First-principles data

DFT-r2SCAN gives orthorhombic Mg$_2$ZnSn$_3$O$_6$ in #42 (remark: doubtful) a harmonic mean of the directional hole effective masses of 0.831 m0.
DFT-r2SCAN gives tetragonal Mg$_2$Mn$_2$SeTe$_3$ in #115 (remark: not the ground state) a harmonic mean of the directional hole effective masses of 0.660 m0 and a largest single-site spin moment (m$_{max}$) of 4.544 μ_B.
DFT-PBEsol predicts that triclinic Mg$_2$ZnCd$_3$Se$_6$ in #1 has a harmonic mean of the directional hole effective masses of 0.345 m0, an arithmetic mean of the Voigt and Reuss shear moduli of 16.19 GPa, a Young's modulus E in the Hill approximation of 43.99 GPa, a maximum phonon frequency at Γ (simulation cell) of 281.5 cm^-1, an energy of mixing ΔE$_{mix}$ (reference states: MgZn$_2$Se$_3$ and MgCd$_2$Se$_3$, both in space group Cmc21) of 2.665 meV atom⁻¹ and a Poisson's ratio (Voigt–Reuss–Hill average) of 0.359.
mTASK gives Zn3CdO2Se2 in C2 a harmonic mean of the directional hole effective masses of 1.660 m0.
TASK gives monoclinic TlHI$_2$ in #15 a harmonic mean of the directional hole effective masses of 0.933 m0.
PBEsol+D3(BJ) gives GeBiF5 in C2/c a harmonic mean of the directional hole effective masses of 0.712 m0.
DFT-PBEsol gives monoclinic Mg$_2$Al$_3$InO$_8$ in #8 (remark: doubtful) a harmonic mean of the directional hole effective masses of 1.808 m0.
DFT-r2SCAN gives monoclinic Pb$_4$Mg$_2$S$_3$Se$_3$ in #12 (remark: doubtful) a harmonic mean of the directional hole effective masses of 0.257 m0.
LMBJ gives orthorhombic Ga$_2$AlP$_2$As in #44 a harmonic mean of the directional hole effective masses of 0.339 m0.
r2SCAN+D3(BJ) predicts that hexagonal TeAsI in #186 has a harmonic mean of the directional hole effective masses of 0.674 m0.
r2SCAN+rVV10 predicts that triclinic CoC$_2$N$_2$S$_2$ in #2 has a harmonic mean of the directional hole effective masses of 1.270 m0, an arithmetic mean of the Voigt and Reuss shear moduli of 15.89 GPa, a Young's modulus E in the Hill approximation of 40.60 GPa, a maximum phonon frequency at Γ (simulation cell) of 2197 cm^-1, a largest single-site spin moment (m$_{max}$) of 0.968 μ_B and a Poisson's ratio (Voigt–Reuss–Hill average) of 0.278. Experimentally, CoC2N2S2 (C2/m) has an ordered moment of 3.02 μB (for Co, 1.5 K, neutron powder diffraction).
r2SCAN+SOC predicts that K3In2Br5 in I4/mmm has a harmonic mean of the directional hole effective masses of 0.442 m0.
DFT-r2SCAN predicts that cubic CsLi$_2$Sb in #225 has a harmonic mean of the directional hole effective masses of 0.259 m0.
DFT (LDA) gives tetragonal MgHg$_2$Zn$_2$Se$_5$ in #119 a harmonic mean of the directional hole effective masses of 0.090 m0.
SCAN+rVV10 gives monoclinic MgSiO$_3$ in #12 a harmonic mean of the directional hole effective masses of 2.566 m0.
DFT-PBEsol predicts that tetragonal Na$_2$TlTaSe$_4$ in #121 has a harmonic mean of the directional hole effective masses of 0.647 m0, an arithmetic mean of the Voigt and Reuss shear moduli of 5.66 GPa, a Young's modulus E in the Hill approximation of 15.72 GPa, a c$_{11}$ of 40.70 GPa and a c$_{12}$ of 14.05 GPa.
DFT (LDA) predicts that tetragonal MnAlSn in #107 (remark: doubtful) has a harmonic mean of the directional hole effective masses of 1.253 m0.
SCAN+rVV10 gives triclinic GaAlTeSSe in #1 a harmonic mean of the directional hole effective masses of 0.826 m0.
WC predicts that rhombohedral CaLaAsSe in #160 has a harmonic mean of the directional hole effective masses of 0.581 m0.
DFT-r2SCAN predicts that orthorhombic MgSc$_2$O$_4$ in #74 (remark: doubtful) has a harmonic mean of the directional hole effective masses of 2.813 m0.
OFR2 predicts that Ga3Al4Sb7 in R3m has a harmonic mean of the directional hole effective masses of 0.130 m0.
mTASK predicts that MgHgBeS3 in Imm2 has a harmonic mean of the directional hole effective masses of 0.682 m0.
rMGGAC gives trigonal Al$_3$P$_2$As in #156 a harmonic mean of the directional hole effective masses of 0.386 m0.
DFT-r2SCAN predicts that hexagonal NaCaP in #189 has a harmonic mean of the directional hole effective masses of 0.532 m0.